DFT results

At the PBEsol level, Cs2Li4LaAcAs4 in C2/m (remark: doubtful) shows a mean electron effective mass of 0.43 m_e. According to HSE06, AgCdSn in I4mm (remark: without LO-TO splitting) has a highest zone-center phonon frequency of 111 cm-1. At the PBEsol level, TiPd2 in I4/mmm (under uniaxial strain of +3% in the [100] direction) shows a lowest optical phonon at the zone centre (negative if imaginary) of 137.8 cm⁻¹. At the r²SCAN level, SrLiO2 in P4/mmm shows a density of 3.974 g/cm³, a mean distance to the nearest neighbour of 2.120 Å, a lattice constant a of 3.915 Å, a lattice constant c of 3.451 Å and a mean distance from the Li site to its 4 nearest neighbours of 1.957 Å. As measured, MgMoN2 (P63/mmc) has a = 2.911, c = 10.55 Å (powder XRD). According to r²SCAN, MgMoN2 in P63/mmc has a lattice constant a of 2.909 Å, a lattice constant c of 10.53 Å, a density of 6.382 g/cm³ and a mean distance to the nearest neighbour of 2.126 Å. At the PBEsol level, Si2TeS3 in C2 shows a mean electron effective mass of 0.47 m_e. At the r²SCAN level, In2Al3N5 in R-3m (under uniaxial strain of +2% in the [11-20] direction) shows a lowest optical phonon at the zone centre (negative if imaginary) of 88.05 cm⁻¹, a mean lattice thermal conductivity at 300 K of 9.166 W/(m K), a lattice thermal conductivity across the c axis at 300 K of 10.02 W/(m K), a lattice thermal conductivity along the c axis at 300 K of 7.461 W/(m K) and a mean lattice thermal conductivity at 300 K with a single isotope of each element of 9.174 W/(m K). At the rev-vdW-DF2 level, ScNbO4 in C2/c (remark: doubtful) shows a hole mass (harmonic mean over directions) of 2.401 m_e. According to PBEsol, SrFe2Sb2 in P-3m1 (lattice parameters set to SrMn2Sb2 values) has a net magnetic moment of 1.05 μB/atom. According to r²SCAN, Sr2Mg3CdIn2Sn2 in C2 has a formation energy of -0.47 eV/atom. At the PET-OMAD-S (machine-learned potential) level, LaBiO2Cl2 in P4mm shows an elastic constant C44 of 22.64 GPa, a Poisson's ratio (Hill average) of 0.301, a longitudinal speed of sound in a polycrystal of 3.654 km/s, a transverse speed of sound in a polycrystal of 1.948 km/s and an elastic Debye temperature of 243.4 K. According to HSE06, Nb4TiMo in P-3m1 has a volume of 17.1 Å³/atom. According to HISS, 9R-BaRuO3 has a density of states within about 0.4 eV of the Fermi level of 0.262 states/eV per atom. According to WC, hexagonal HfB2 (+2.25% (10-10) biaxial strain) (remark: without LO-TO splitting) has a highest zone-center phonon frequency of 822 cm-1. According to HSE06, NaTaF6 in Fm-3m has a formation energy of -3.37 eV/atom. At the PBEsol level, K2TlVSe4 in I-42m (under uniaxial strain of -2% in the [001] direction) shows a volume of 28.8 Å³/atom. At the PBEsol level, Hf4CN in I-4m2 shows a bulk modulus of 180 GPa. At the PBEsol level, Pd3MgCu2 in P-3m1 (lattice parameters set to Pd3AgCu2 values) shows a resistivity from phonons at 300 K (in the basal plane) of 3.316 μΩ cm, a resistivity from phonons at 300 K (along c) of 3.829 μΩ cm, an electron-phonon coupling constant λ of 0.128 and an electrons' mean free path at 300 K of 28.08 nm. According to RPA@r²SCAN, Mo2RhNi in P4/mmm has a formation energy of -0.06 eV/atom. According to HSE06, SrAuCuGe2 in I-4m2 (remark: without LO-TO splitting) has a highest zone-center phonon frequency of 222 cm-1. At the r²SCAN+rVV10 level, Sc2FeRuIn2 in Amm2 (+3.6% strain along [100], no Poisson relaxation) shows a calculated smallest direct gap of 0.332 eV. At the HSE06 level, CsScBiH in P3m1 (remark: doubtful) shows a mean electron effective mass of 2.11 m_e. At the r²SCAN level, Rb3Sc3TeSe5 in Cm shows a mean distance from Te to its 3 nearest neighbours of 2.945 Å and a mean distance from Se to its 3 nearest neighbours of 2.755 Å. At the PET-OMat-S (machine-learned potential) level, Pt5Au in P4/mmm shows a lowest optical phonon at the zone centre (negative if imaginary) of 40.61 cm⁻¹. At the optB88-vdW level, ceria (CeO2) in Fm-3m (-0.8% (001) biaxial strain) shows an energy relative to the unstrained cell of 1.810 meV/atom and a mean in-plane stress, positive in tension of -2.636 GPa. According to TPSS, Rb2FeRuO6 in R3m (remark: doubtful: it includes the strain energy of another functional's geometry) has a formation energy of -1.21 eV/atom. At the r²SCAN level, Ir2Ni in P-3m1 shows a lattice constant a of 2.680 Å, a lattice constant c of 6.359 Å, a density of 18.61 g/cm³, a mean distance to the nearest neighbour of 2.578 Å and a mean distance from Ir to its 12 nearest neighbours of 2.664 Å. At the r²SCAN level, Fr2CsH3 in I4/mmm (on the lattice of Fr2RbH3) shows a calculated band gap of 2.34 eV. At the HSEsol level, L21 MnFe2Ga (remark: not the ground state) shows a net magnetic moment of 2.51 μB/atom. According to MN15-L, CSi7 in Amm2 has a density of states within about 0.2 eV of the Fermi level of 0.047 states/eV per atom. At the r²SCAN+SOC level, Hf6Mo2WPd3 in Cmmm shows a density of states within about 0.4 eV of the Fermi level of 0.655 states/eV per atom. At the rVV10 level, InGaTe3 in Cmc21 (under uniaxial strain of +4.5% in the [100] direction) shows an energy relative to the unstrained cell of 7.993 meV/atom and a uniaxial stress, positive in tension of 1.649 GPa.